Computed values

SevenNet-l3i5 (machine-learned potential) gives the (001) surface of Lu2ZrO5 (space group Cmcm) (10.7 Å film) a surface energy of 1.28 J/m².

HSE12 predicts that a neutral Se antisite on the Te site in a sheet of Hf3S2SeTe3 (calculated in a cell of 36 atoms) has a calculated widest gap near the Fermi level of 0.855 eV and a calculated gap between filled and empty levels of 0.855 eV.

r²SCAN+D3(BJ) gives substitutional Lu on the Sn site (3-fold site) in monoclinic Sn3O4 (space group P21/c, monoclinic) (1 out of 12) a lattice constant a of 7.946 Å, a lattice constant b of 4.814 Å, a lattice constant c of 5.783 Å, a mean distance from the doped site to its 3 nearest neighbours of 2.079 Å and a change in volume per atom of -2.704 %.

GGA-PBEsol gives Pt substituting for Au (9-fold site) in BaAu3Si (space group I4mm) (1 in 15) a density of states within about 0.4 eV of the Fermi level of 0.416 states/eV per atom.

MS-B86bl gives a neutral interstitial N atom in hexagonal Fe6GaGe (space group P-6m2, hexagonal) (vs. pure elements, 24 atoms/cell) (remark: doubtful: it includes the strain energy of another functional's geometry) a formation energy of 0.57 eV.

r²SCAN+rVV10 predicts that monoclinic Mn2CoS6 (space group C2/m, monoclinic) has a magnetic moment of 0.59 μB per atom.

SevenNet-0 (machine-learned potential) predicts that Pt4ZnCd2Al (space group Fmm2) has an energy of mixing from Pt4Zn3Al and Pt4Cd3Al in the I4/mmm structure of 40.43 meV/atom.

HISS predicts that the (1 0 0) surface plane of monoclinic Ga3Al2P5 (space group C2, monoclinic) (17.2-Å-thick slab) has an electron affinity of 3.29 eV.

r²SCAN+rVV10 gives substitutional vanadium on the Hf site in cubic Ba2YHfO6 (space group Fm-3m, cubic) (1 out of 4) (remark: doubtful: the cells may be in different spin or electronic states, so their differences needn't come from the stated change) a substitution energy of 1.07 eV.

r²SCAN gives SrNi2Si (space group Pmmn) a lattice constant a of 3.992 Å, a lattice constant b of 6.480 Å and a lattice constant c of 5.674 Å. When it is measured, a = 4.03, b = 6.512, c = 5.684 Å (X-ray diffraction, on the paper's own axes).

r²SCAN predicts that a neutral interstitial H atom in monoclinic AgVF6 (space group C2/m, monoclinic) (calculated in a cell of 32 atoms) has a calculated widest gap near the Fermi level of 0.957 eV and a calculated gap between filled and empty levels of 0.000 eV.

HSE predicts that the (10-10) surface plane of hexagonal ZrRhAs (space group P-62m, hexagonal) (17.2-Å-thick slab) has a calculated band gap of 0.00 eV.

MACE-MPA-0 (machine-learned potential) predicts that the (1 0 0) surface plane of orthorhombic Co3Ga2Ge2 (space group Immm, orthorhombic) (9.7-Å-thick slab) has a surface energy of 1.08 J/m².

DFT-LDA predicts that monoclinic Hf2PtS3Se3 (space group Cm, monoclinic) has an electron effective mass of 0.42 electron masses.

PET-OMat-S (machine-learned potential) predicts that the (1 1 0) surface plane of tetragonal La2PAs (space group P4/mmm, tetragonal) (9.1-Å-thick slab) has a surface energy of 0.57 J/m².

r²SCAN predicts that orthorhombic VCr3Al5 (space group Imm2, orthorhombic) (remark: doubtful) has a Poisson's ratio (Hill average) of 0.197, a longitudinal speed of sound in a polycrystal of 6.773 km/s, a transverse speed of sound in a polycrystal of 4.161 km/s and an elastic Debye temperature of 557.1 K.

sX-LDA predicts that the (0 0 1) surface plane of monoclinic CsAlTe2 (space group C2/c, monoclinic) (11.9-Å-thick slab) (remark: doubtful: it includes the strain energy of another functional's geometry) has a surface energy of 0.36 J/m².

PET-OMAD-S (machine-learned potential) gives triclinic Mg2Ge2PAs3 (space group P1, triclinic) a volume of 23.9 Å³ per atom.

GGA-PBEsol gives the (10-10) surface of Na3Ba3AsSb2 (space group P-62m) (14.4 Å film) an electron affinity of 2.34 eV.

HISS predicts that the (11-20) surface plane of rhombohedral CdZn3Se2Te2 (space group R3m, rhombohedral) (4.2-Å-thick slab) has an ionization energy of 6.42 eV.

DD-RSH-CAM gives orthorhombic TlMo2O2Cl7 (space group Pmmn, orthorhombic) a largest spin moment on one atom of 1.002 μB.

PET-MAD-S 1.6 (machine-learned potential) predicts that tetragonal IrRh2Al3 (space group P4/mmm, tetragonal) has a volume of 13.3 Å³ per atom.

HSE predicts that the (001) surface of IrRh2 (space group I41/amd) (17.1 Å film) has a density of states within about 0.2 eV of the Fermi level of 0.925 states/eV per atom.

GGA-PBEsol predicts that a neutral vacant Ta site in orthorhombic TaIr5 (space group Cmmm, orthorhombic) (calculated in a cell of 36 atoms) has a density of states within about 0.4 eV of the Fermi level of 0.784 states/eV per atom.

GGA-PBEsol predicts that Mn substituting for Cr in MgCrIn5 (space group P4/mmm) (1 in 4) has a lattice constant a of 4.599 Å, a lattice constant c of 7.564 Å, a mean distance from the doped site to its 8 nearest neighbours of 2.740 Å and a change in volume per atom of -0.098 %.

HSE gives a neutral vacant B site (3-fold site) in orthorhombic TiCo2B4 (space group Immm, orthorhombic) (calculated in a cell of 35 atoms) a density of states within about 0.4 eV of the Fermi level of 0.279 states/eV per atom.

MS-PBEl gives the (0 1 0) surface plane of monoclinic RuCuO4 (space group P21/c, monoclinic) (8.7-Å-thick slab) a density of states within about 0.2 eV of the Fermi level of 0.520 states/eV per atom.

GGA-PBEsol gives substitutional P on the N site in hexagonal Nb2WCN2 (space group P-6m2, hexagonal) (1 out of 8) a substitution energy of 2.13 eV.

r²SCAN predicts that the (110) surface of IrCo2Ga (space group F-43m) (8.2 Å film) has a density of states within about 0.2 eV of the Fermi level of 0.555 states/eV per atom, a spin polarisation near the Fermi level of -35.48 % and a largest spin moment on one atom of 2.277 μB.

GGA-PBEsol gives orthorhombic AuCu2Zn (space group Pmmm, orthorhombic) a formation energy of -0.09 eV per atom.

MACE-MPA-0 (machine-learned potential) gives the (10-10) surface of CaSn2Te3 (space group P-3m1) (15.4 Å film) a surface energy of 0.30 J/m².

r²SCAN+SOC predicts that tetragonal Zr4NbC4 (space group I4/m, tetragonal) has a density of states within about 0.4 eV of the Fermi level of 0.401 states/eV per atom.